DFT results

KAgIn2Se4 (I-4) by DFT-PBE (remark: doubtful) => hole mass (harmonic mean over directions) 2.879 m_e
AgInSe2 (P4/nmm), neutral antisite In on the Ag sublattice, supercell size: 32 atoms by DFT-PBEsol => density of states within about 0.4 eV of the Fermi level 0.283 states/eV per atom
(11-20)-oriented RhCu surface (P-6m2), thickness t = 6.7 Å by SevenNet-0 (machine-learned potential) => surface energy 1.83 J/m2
Ba2SbVO6 (Pm) by revPBE => net magnetic moment 0.07 μB/atom
(110)-oriented AlTaO4 surface (I41md), thickness t = 6.9 Å by DFT-PBEsol => surface energy 1.27 J/m2
stishovite (SiO2) (P42/mnm), (110) face, thickness t = 8.8 Å by PBE+D3(BJ) => electron affinity 4.03 eV; vs expt.: SiO2 (amorphous): electron affinity = 0.9 eV (298 K)
PtPdTe2Se2 (Pm) by optB88-vdW => lowest optical phonon at the zone centre (negative if imaginary) 77.52 cm⁻¹
(10-10)-oriented Li5Bi surface (R32), thickness t = 6.1 Å by DFT-PBEsol => density of states within about 0.2 eV of the Fermi level 0.399 states/eV per atom
TiSnGe4Si2O16 (Pmm2) by PBEsol+U => mean electron effective mass 0.45 m_e
η2-AlCu (C2/m), Sn substituting for Al (next to 6 Al and 6 Cu), 6.67% Sn by DFT (r2SCAN) => lattice constant a 12.10 Å, lattice constant b 4.085 Å, lattice constant c 6.917 Å, mean distance from the doped site to its 12 nearest neighbours 2.776 Å, change in volume per atom 2.198 %
(110)-oriented L21 NbNi2Al surface, thickness t = 4.2 Å by DFT-PBEsol => surface energy 2.15 J/m2
(001)-oriented Fe2As surface (P4/nmm), thickness t = 17.3 Å by DFT (r2SCAN) => theoretical band gap 0.00 eV; vs expt.: bulk Fe2As (P4/nmm): band gap = 0 eV (metallic, no gap)
TiTaAl4 (Amm2) by SevenNet-l3i5 (machine-learned potential) (remark: without LO-TO splitting) => highest zone-center phonon frequency 350 cm-1
(11-20)-oriented MgZn3O4 surface (P3m1), thickness t = 4.9 Å by DFT (r2SCAN) => theoretical smallest direct gap 2.337 eV; vs expt.: Mg0.25Zn0.75O (alloy, wurtzite, P63mc): band gap = 3.8 eV (film, 300 K, optical absorption)
Li2MgAg4Zn (C2/m) by DFT-PBE => lattice constant a 7.875 Å, lattice constant b 4.547 Å, lattice constant c 7.882 Å, density 6.678 g/cm³, mean distance to the nearest neighbour 2.732 Å, mean distance from Zn to its 8 nearest neighbours 2.751 Å
MnCoNi6 (P4/mmm) by DFT-PBEsol => net magnetic moment 1.13 μB/atom
(010)-oriented FeCoNi surface (Imm2), thickness t = 8.7 Å by EAM (force field) => surface energy 1.85 J/m2
KBe2BO3F2 (R32), neutral Be vacancy, supercell size: 36 atoms by DFT-PBE => net spin moment of the cell 2 μB, largest spin moment on one atom 0.333 μB
BeAgGaS3 (P-1) by DFT-PBE (remark: doubtful: it includes the strain energy of another functional's geometry) => formation energy -0.55 eV/atom
1T-SnSe2 (P-3m1), Cl substituting for Se, 1 in 18 by DFT (LDA) (remark: doubtful: it includes the strain energy of another functional's geometry) => substitution energy -1.12 eV
MgZnSn2O6 (R3) by DFT-PBE => shear modulus (Hill average) 63.69 GPa, Young's modulus (Hill average) 166.3 GPa, highest zone-centre vibration of the computed cell 622.0 cm⁻¹, energy of mixing from ZnSnO3 and MgSnO3 in the R32 structure -4.371 meV/atom, Poisson's ratio (Hill average) 0.306, longitudinal speed of sound in a polycrystal 6.183 km/s
NbIrSi (Pnma), (001) surface, 10.9 Å film by DFT (LDA) => work function 4.33 eV
PdCoO2 delafossite by DFT-PBE => density of states within about 0.4 eV of the Fermi level 0.339 states/eV per atom
Bi2Te3 (R-3m) by SevenNet-0+D3(BJ) (machine-learned potential) => volume 33.5 Å³/atom; vs expt.: volume = 33.87 Å³/atom (diffraction)
AuCu4 (R-3m), (10-11) surface, 4.6 Å film by r²SCAN+rVV10 (remark: doubtful: it includes the strain energy of another functional's geometry) => surface energy 1.57 J/m2; vs expt.: Cu0.8Au0.2 (alloy): mean surface energy = 1.16 J/m² (1123 K)
AlIn2GaP3As (P1) by PBE+D3 (remark: doubtful: it includes the strain energy of another functional's geometry) => energy of mixing from In3GaP3As and Al3GaP3As in the Cm structure 7.482 meV/atom
GeSb2Te4 (R-3m), (10-11) surface, 11.3 Å film by DFT (r2SCAN) => work function 4.92 eV
SnGeSSe3, free-standing 2D crystal by hybrid DFT (HSE06) (remark: doubtful) => electron affinity 5.35 eV
BaTe2 (I4/mcm) by DFT (r2SCAN) => lattice constant a 7.250 Å, lattice constant c 9.021 Å; vs expt.: a = 7.181, c = 8.898 Å (single crystal, single-crystal X-ray diffraction)
WVS2Te2 (P-6m2) by DFT (LDA) => density of states within about 0.4 eV of the Fermi level 0.502 states/eV per atom, spin polarisation near the Fermi level -10.52 %, largest spin moment on one atom 0.421 μB
YTaO4 (P21), (100) surface, 10.2 Å film by HSE06@PBE => ionization energy 7.97 eV
Fe6PtPd (P4/mmm) by DFT-PBEsol => lattice constant a 3.670 Å, lattice constant c 7.353 Å